Simulation summary

We ran GGA-PBEsol on Nb3Ge2 (100) (P4/mbm) (d_slab = 10.2 Å) and found that its vacuum work function is 4.32 eV.
We ran GGA-PBEsol on CaAg2Ge2 (Fmmm) and found that its V/N is 19.9 Å³ per atom. In the lab, CaAg2Ge2 (I4/mmm) shows a volume of 20.49 Å³/atom (diffraction).
We ran HISS+SOC on Be4CdTe5 (I-4m2) and found that its electron effective mass is 0.37 mₑ.
We ran HSE on Sc3Pt2In (101) (P4/mmm) (d_slab = 9.4 Å) and found that its vacuum work function is 3.81 eV.